Calculated properties

GGA-PBEsol run on MgHf2Ti (P4/mmm) finished: bulk elastic modulus = 82 GPa
r²SCAN run on calcium sulfate (CaSO4) (I41/amd, #141) (remark: without LO-TO splitting) finished: highest-frequency Γ mode without LO–TO splitting = 1119 cm^-1; vs expt.: CaSO4 (Cmcm): highest zone-centre phonon = 1160 cm⁻¹ (Raman)
r²SCAN run on Pb5Se3Te2 (Immm, #71), at 1 GPa finished: mean atomic volume = 31.0 Å^3/atom
PET-MAD-S 1.6+D3(BJ) (machine-learned potential) run on HgSe6Zn5 (P3m1, #156) finished: lowest ω_opt(Γ) (< 0 if imaginary) = 19.40 cm^-1
HSE run on Ca6SeS4 (C2/m) finished: density = 2.639 g/cm3, average nearest-neighbour interatomic distance = 2.848 Å, a = 6.998 Å, cell parameter along the b axis = 12.19 Å, cell parameter along the c axis = 6.997 Å, lattice angle β of the conventional cell = 109.2 deg
HSE run on Br4Ga2HgPb (C2/m, #12) finished: calculated E_gap = 2.45 eV
r²SCAN run on LaCoNiAs2 (F222) (remark: doubtful: it relaxed to a cell whose proportions differ from the given one's by over 8%) finished: mean atomic volume = 17.7 Å^3/atom
r²SCAN run on Ru3CdSiGe (I4/mmm) finished: elastic stiffness coefficient c33 = 278.5 GPa, elastic stiffness coefficient c44 = 60.41 GPa, ν_VRH = 0.331, aggregate compressional wave velocity VP = 5.474 km/s, transverse elastic wave velocity in the polycrystal = 2.751 km/s, θD from elastic constants = 379.9 K
BEEF-vdW run on MgO (Fm-3m), +3.6% biaxial strain in the (110) plane finished: mean atomic volume = 10.3 Å^3/atom; vs expt.: unstrained MgO (Fm-3m): volume = 9.35 Å³/atom (300 K, diffraction)
WC run on Ta2P3 (P-6m2), on the lattice of Mo2P3 finished: density of states within about 0.2 eV of the Fermi energy = 0.603 states/eV per atom
HSE run on AuLaPt2 (P4/mmm, #123) finished: bulk elastic modulus = 134 GPa
HSE run on CoTi3 (P63/mmc, #194), in the unit cell of Ti3Ga finished: density of states within about 0.2 eV of the Fermi energy = 1.030 states/eV per atom